(110) bialkali antimonide CsK2Sb surface, 6.0 Å thick layer by GGA-PBEsol → valence band maximum below the vacuum level 2.06 eV [measured: CsK2Sb (Fm-3m): ionisation energy = 1.93 eV (film, photoemission spectral response)]